- Ga4PNAs2 (space group Pm): r2SCAN highest Γ-point phonon frequency of the simulation cell 555.4 cm-1, energy relative to the composition-weighted average of Ga2NAs and Ga2PAs in their Pmc21 forms 56.38 meV/atom
- orthorhombic Sc3Ni6Zn2In (space group Immm, No. 71): r2SCAN highest Γ-point phonon frequency of the simulation cell 278.7 cm-1, energy relative to the composition-weighted average of ScNi2In and ScNi2Zn in their Fm-3m forms 9.851 meV/atom
- SrCaAu2Ag2 (space group C2/m): PET-OMat-S (machine-learned potential) highest Γ-point phonon frequency of the simulation cell 177.6 cm-1
- hexagonal Ca3NP (space group P63/mmc, No. 194): PBEsol highest Γ-point phonon frequency of the simulation cell 640.2 cm-1
- gamma′-Ni3Ga: PET-OMat-S (machine-learned potential) highest Γ-point phonon frequency of the simulation cell 283.2 cm-1
- K2H2TeS (space group Cm): PET-MAD-S 1.6+D3(BJ) (machine-learned potential) highest Γ-point phonon frequency of the simulation cell 4293 cm-1
- triclinic Mg4Hg2Te5S (space group P1, No. 1): HSE06 highest Γ-point phonon frequency of the simulation cell 319.7 cm-1, energy relative to the composition-weighted average of Mg2HgTe3 and Mg2HgS3 in their Cc forms 30.39 meV/atom
- tetragonal Ta3PdZn2 (space group P4/mmm, No. 123): PET-MAD-S 1.6 (machine-learned potential) highest Γ-point phonon frequency of the simulation cell 227.2 cm-1
- orthorhombic CuCrO2 (space group Cmcm, No. 63), 6 GPa: PBEsol highest Γ-point phonon frequency of the simulation cell 746.6 cm-1, maximum local spin moment 2.314 Bohr magnetons [expt.: CuCrO2 (R-3m): ordered moment = 2.8 μB (for Cr, give or take 0.2, the largest moment of an elliptical helix, at 5 K, by neutron diffraction, on a single crystal)]
- monoclinic Tl2Cu6Se3S (space group Cm, No. 8): r2SCAN highest Γ-point phonon frequency of the simulation cell 284.8 cm-1
- rhombohedral Bi7Sb (space group R3m, No. 160): r2SCAN highest Γ-point phonon frequency of the simulation cell 128.9 cm-1, ΔE_mix vs. R-3m Bi and R-3m Sb -0.109 meV/atom
- orthorhombic Al4GaP3Se3 (space group Pmm2, No. 25): HSE06 highest Γ-point phonon frequency of the simulation cell 461.9 cm-1, energy relative to the composition-weighted average of Ga5P3Se3 and Al5P3Se3 in their Pmm2 forms -9.087 meV/atom
- monoclinic Cu2CdGeSeSTe2 (space group Cm, No. 8): r2SCAN highest Γ-point phonon frequency of the simulation cell 311.8 cm-1, energy relative to the composition-weighted average of Cu2CdGeSe2Te2 and Cu2CdGeS2Te2 in their Fmm2 forms -1.581 meV/atom
- CaMgSn2O6 (space group R3): r2SCAN highest Γ-point phonon frequency of the simulation cell 649.8 cm-1, energy relative to the composition-weighted average of CaSnO3 and MgSnO3 in their R-3 forms 14.06 meV/atom
- tetragonal CsCuPo (space group P4/nmm, No. 129): PBEsol highest Γ-point phonon frequency of the simulation cell 114.2 cm-1
- rhombohedral NiCN2 (space group R-3m, No. 166), -4.5% biaxial strain parallel to (0001), zero out-of-plane strain: HSE06 highest Γ-point phonon frequency of the simulation cell 2319 cm-1
- Hf3N4 (space group Fd-3m): r2SCAN highest Γ-point phonon frequency of the simulation cell 817.9 cm-1
- BaMgAl3 (space group F222): MACE-MPA-0 (machine-learned potential) highest Γ-point phonon frequency of the simulation cell 292.0 cm-1
- cubic MgS (space group F-43m, No. 216): HSE06 highest Γ-point phonon frequency of the simulation cell 345.5 cm-1
- rhombohedral KRb3BeP2 (space group R3m, No. 160): r²SCAN+D3(BJ)-ATM highest Γ-point phonon frequency of the simulation cell 873.5 cm-1, energy relative to the composition-weighted average of Rb4BeP2 and K4BeP2 in their R-3m forms 6.601 meV/atom
- orthorhombic LiAgInCl3 (space group Imm2, No. 44): PBEsol highest Γ-point phonon frequency of the simulation cell 330.7 cm-1
- orthorhombic SrCaN12 (space group F222, No. 22): HSE06 highest Γ-point phonon frequency of the simulation cell 2225 cm-1, energy relative to the composition-weighted average of SrN6 and CaN6 in their Fddd forms 1.990 meV/atom
- Cs2MgI3Cl (space group Immm): r2SCAN highest Γ-point phonon frequency of the simulation cell 192.5 cm-1, energy relative to the composition-weighted average of Cs2MgCl4 and Cs2MgI4 in their I4/mmm forms 1.010 meV/atom
- tetragonal Zn2SSe (space group I-42d, No. 122): MACE-MPA-0 (machine-learned potential) highest Γ-point phonon frequency of the simulation cell 286.2 cm-1
- orthorhombic AgInTeSe (space group I212121, No. 24): r2SCAN highest Γ-point phonon frequency of the simulation cell 193.2 cm-1, energy relative to the composition-weighted average of AgInTe2 and AgInSe2 in their I-42d forms 11.83 meV/atom
- monoclinic LuSbO2 (space group C2/m, No. 12): SevenNet-0 (machine-learned potential) highest Γ-point phonon frequency of the simulation cell 485.7 cm-1
- cubic Cs2KLaI6 (space group Fm-3m, No. 225): PBEsol highest Γ-point phonon frequency of the simulation cell 150.8 cm-1
- cubic GeTe (space group Fm-3m): LDA highest Γ-point phonon frequency of the simulation cell 91.04 cm-1
- wurtzstannite Cu2HgGeS4: PET-OMAD-S (machine-learned potential) highest Γ-point phonon frequency of the simulation cell 376.5 cm-1
- tetragonal MnZnS2 (space group P-4m2, No. 115), in the MnZnSe2 lattice: LDA+U highest Γ-point phonon frequency of the simulation cell 302.7 cm-1, maximum local spin moment 4.349 Bohr magnetons
- monoclinic AgCNS (space group Cm, No. 8): PET-OMAD-S (machine-learned potential) highest Γ-point phonon frequency of the simulation cell 2175 cm-1
- CaPtBi2 (space group P-6m2): PET-OMat-S (machine-learned potential) highest Γ-point phonon frequency of the simulation cell 130.7 cm-1